SnPt2S3Se3 in P3m1
functional: DFT-LDA
remark: doubtful: it includes the strain energy of another functional's geometry
ΔHf: -0.43 eV per atom

Cs2PbZn2S4 in C2/m
functional: r²SCAN
ΔHf: -1.07 eV per atom

Sr2TeBr2 in R-3m
functional: r2SCAN+D3(BJ)
ΔHf: -2.36 eV per atom

K3NbO8 in I-42m
functional: GGA-PBEsol
ΔHf: -1.46 eV per atom

Na6PO5Br in F-43m
functional: r²SCAN
ΔHf: -2.10 eV per atom

tetragonal Zr2Cu
functional: MACE-MPA-0 (machine-learned potential)
ΔHf: -0.14 eV per atom
measured: formation enthalpy = -33 kJ/mol (by calorimetry)

MgTaRu2 in Fm-3m
functional: MACE-MPA-0 (machine-learned potential)
ΔHf: -0.37 eV per atom

LaRuIrAsP in C2221
functional: r²SCAN
ΔHf: -1.00 eV per atom